the (11-20) 9R-ZnS surface (t_film = 5.6 Å) was studied in DFT-LDA, where its theoretical E_g equals 2.66 eV. In the lab, bulk ZnS (phase not stated) shows a band gap of 3.6 eV (300 K).
A sheet of In2Ga2SSe3 in Cm (1 layer) was studied in r2SCAN meta-GGA, where its theoretical E_g equals 2.19 eV.
A 2D form of WMoS4 in C2/m (1-layer-thick film) was studied in HSE06 hybrid DFT, where its theoretical E_g equals 2.38 eV. Experimentally, WMoS4 (alloy, P63/mmc) has a band gap of 2.2 eV (1 layer, 300 K, scanning tunnelling spectroscopy).
Within DFT (PBEsol), Sr4Ca4SnGe3 in Pm is found to have a theoretical E_g of 0.36 eV.
Within LDA+SOC, a 2D form of BiSbTe2Se in R3m (2-layer-thick film) is found to have a theoretical E_g of 0.00 eV.
Within r2SCAN meta-GGA, a 2D form of Bi3SbSe3Te3 is found to have a theoretical E_g of 1.16 eV.
Within HSE06@PBE, Ge2SnN4 in Pm is found to have a theoretical E_g of 2.43 eV.
the (11-20) HgZnSSe surface in P3m1 (t_film = 6.0 Å) was studied in HSE06 hybrid DFT, where its theoretical E_g equals 2.52 eV.
Within PBE0@PBE, HfZrS4 in C2/m is found to have a theoretical E_g of 2.30 eV.
tetragonal ZrO2 was studied in HSE06 hybrid DFT, where its theoretical E_g equals 5.77 eV. As measured, it has a band gap of 5.8 eV (tetragonal).
Within HSE06 hybrid DFT, ZrTiSi2O8 in P-4m2 is found to have a theoretical E_g of 5.89 eV.
Lu2ScTaO7 in Ama2 was studied in r2SCAN meta-GGA, where its theoretical E_g equals 3.80 eV.
Within HSE06 hybrid DFT, the (11-20) PbCdSeTe surface in R3m (t_film = 4.3 Å) is found to have a theoretical E_g of 2.40 eV.
Within revTPSS, a 2D form of GeBi2Se2Te2 in R3m (1-layer-thick film) is found to have a theoretical E_g of 0.50 eV.
the (1 0 0) SiGe surface in C2/c (9.6 Å thick hydrogen-passivated film) was studied in HSE06@PBE, where its theoretical E_g equals 1.68 eV. In the lab, Si0.5Ge0.5 (alloy, amorphous) shows an optical gap of 1.45 eV (film, hydrogenated a-Si,Ge:H, about 50 at.% Ge, glow discharge, Tauc plot).
A 2D form of WMoSe4 was studied in HSE03, where its theoretical E_g equals 1.88 eV.
CdCl2 in R-3m was studied in DFT-LDA, where its theoretical E_g equals 3.08 eV. In the lab, it shows a band gap of 6.4 eV (single crystal, near-normal-incidence reflectance).
A (110) film of ZnSnSb2 (about 9 Å thick, with P for the outermost Sb) was studied in DFT (PBEsol), where its theoretical E_g equals 0.29 eV.
Hf3Zr3N8 in R-3m was studied in HSE06 hybrid DFT, where its theoretical E_g equals 1.72 eV.
Within PBE+D3, the (1 1 0) cubic GaP surface (t_film = 5.8 Å) is found to have a theoretical E_g of 0.39 eV. Measurements on bulk GaP (zinc-blende, F-43m) find a band gap of 2.3 eV (indirect).
Within r2SCAN meta-GGA, Rb2Tl2BrCl5 in I4mm is found to have a theoretical E_g of 0.99 eV.
Within HSE06@PBE, the (100) surface of alpha-CdSO4 in Pmn21 (9.8 Å film) is found to have a theoretical E_g of 4.86 eV.
the (1 0 0) MgSiO3 surface in C2/m (t_film = 10.3 Å) was studied in DFT-LDA, where its theoretical E_g equals 3.03 eV. In the lab, bulk MgSiO3 (enstatite, Pbca) shows a band gap of 8.8 eV (300 K, normal-incidence specular reflectance).
HfTi2SnO8 in Imm2 was studied in HSE06 hybrid DFT, where its theoretical E_g equals 3.43 eV.